Computed values

Within r2SCAN, strontium aluminum tantalate (Sr2AlTaO6) (space group P4/mmm) (remark: has imaginary modes; without LO-TO splitting) is found to have an ω_max(Γ) of 783 cm⁻¹.
BaGa2Se4 (space group I422) was studied in r²SCAN+rVV10 (remark: without LO-TO splitting), where its ω_max(Γ) equals 289 cm⁻¹.
Within r²SCAN+U, Ba3CrZr2O9 (space group C2/m) (remark: without LO-TO splitting) is found to have an ω_max(Γ) of 782 cm⁻¹.
Ag2SnF6 (space group P4_2/mnm) was studied in r2SCAN (remark: has imaginary modes; without LO-TO splitting), where its ω_max(Γ) equals 567 cm⁻¹.
CaFeTeO6 (space group P-31c) was studied in r²SCAN+U (remark: Force constants that were fitted to randomly displaced supercells do give a clearly imaginary mode, which these waves may have missed; without LO-TO splitting), where its ω_max(Γ) equals 725 cm⁻¹.
Within r2SCAN, β-rubidium carbonate (remark: without LO-TO splitting) is found to have an ω_max(Γ) of 1461 cm⁻¹.
Cu2NiF9 (space group C2) was studied in r²SCAN+U (remark: without LO-TO splitting), where its ω_max(Γ) equals 634 cm⁻¹.
Within r2SCAN, Pt5TlSi (space group P4/mmm) (remark: without LO-TO splitting) is found to have an ω_max(Γ) of 368 cm⁻¹.
Within r²SCAN+U, Sr2CoRhO6 (space group C2/m) (remark: without LO-TO splitting) is found to have an ω_max(Γ) of 708 cm⁻¹.
Within r2SCAN, Ca2Ti3O8 (space group P6_3mc) (remark: has imaginary modes; without LO-TO splitting) is found to have an ω_max(Γ) of 715 cm⁻¹.
Within r2SCAN, soluble anhydrite (calcium sulfate) (space group P6_422) (remark: without LO-TO splitting) is found to have an ω_max(Γ) of 1173 cm⁻¹. Experimentally, CaSO4 (Cmcm) has a highest zone-centre phonon of 1160 cm⁻¹ (Raman).
Within r2SCAN, Sr3Y2O6 (space group I4/mmm) (remark: has imaginary modes; without LO-TO splitting) is found to have an ω_max(Γ) of 623 cm⁻¹.